{"formula": "Cu5Rh", "sg": "No. 12", "xc": "PET-OMat-S (machine-learned potential)", "ΔHf [eV atom⁻¹]": 0.02}
{"formula": "NiCo3Ti2Si4", "sg": "No. 21", "xc": "DFT (PBEsol)", "ΔHf [eV atom⁻¹]": -0.69}
{"formula": "Mg8SeTe7", "sg": "No. 25", "xc": "HSE06 hybrid DFT", "ΔHf [eV atom⁻¹]": -1.08}
{"formula": "In3Au3Ba", "sg": "No. 59", "xc": "TM", "remark": "doubtful: it includes the strain energy of another functional's geometry", "ΔHf [eV atom⁻¹]": -0.45}
{"formula": "CaCoSi", "sg": "P4/nmm", "xc": "r2SCAN+rVV10", "ΔHf [eV atom⁻¹]": -0.48}
{"formula": "NbTa3S10", "sg": "No. 1", "xc": "r2SCAN meta-GGA", "ΔHf [eV atom⁻¹]": -0.91}
{"formula": "YSc5C2", "sg": "C2/m", "xc": "DFT (PBEsol)", "remark": "doubtful: it relaxed to a cell whose proportions differ from the given one's by over 8%", "ΔHf [eV atom⁻¹]": -0.29}
{"formula": "AuScBaTe3", "sg": "No. 11", "xc": "r2SCAN meta-GGA", "ΔHf [eV atom⁻¹]": -1.33}
{"formula": "Al4Cu2Ni3Pt", "sg": "No. 156", "xc": "HSE06 hybrid DFT", "remark": "doubtful: it includes the strain energy of another functional's geometry", "ΔHf [eV atom⁻¹]": -0.47}
{"formula": "Ir3SeSTe4", "sg": "No. 8", "xc": "LAK", "remark": "doubtful: it includes the strain energy of another functional's geometry", "ΔHf [eV atom⁻¹]": -0.35}
{"formula": "NiCoRu2", "sg": "No. 187", "xc": "PET-OMat-S (machine-learned potential)", "ΔHf [eV atom⁻¹]": 0.15}
{"formula": "Ga3Rh", "sg": "No. 136", "xc": "HSE06 hybrid DFT", "remark": "doubtful: it includes the strain energy of another functional's geometry", "ΔHf [eV atom⁻¹]": -0.58, "experiment": "formation enthalpy -179 kJ/mol (by direct synthesis calorimetry)"}
{"formula": "YHBrI", "sg": "No. 160", "xc": "rev-vdW-DF2", "ΔHf [eV atom⁻¹]": -1.62}
{"formula": "Pd8Mg", "sg": "No. 139", "xc": "HSE06 hybrid DFT", "remark": "doubtful: it includes the strain energy of another functional's geometry", "ΔHf [eV atom⁻¹]": -0.30}
{"formula": "Pd3Se", "sg": "No. 63", "xc": "TM", "remark": "doubtful: it includes the strain energy of another functional's geometry", "ΔHf [eV atom⁻¹]": -0.16}
{"formula": "Zn5TeS2Se2", "sg": "No. 1", "xc": "optB88-vdW", "remark": "doubtful: it includes the strain energy of another functional's geometry", "ΔHf [eV atom⁻¹]": -0.73}